According to an optimally tuned hybrid (PBE-based, with a spin-orbit correction), YHfTaO6 [C2/c] has a calculated lowest direct band gap minus fundamental band gap from the optimally tuned hybrid of 0.00 eV. According to DFT-HSE06, CsZn3PI4 [P3m1] has a calculated Eg of 3.24 eV. At the DFT-PBEsol level, NiRhH2 [C2/m] shows a formation enthalpy of -0.07 eV/atom. At the r²SCAN+rVV10 level, CsBO2 (cesium metaborate) [R-3c, No. 167] shows an average volume per atom of 18.2 Å^3/atom. As measured, it has a volume of 18.71 Å³/atom (diffraction).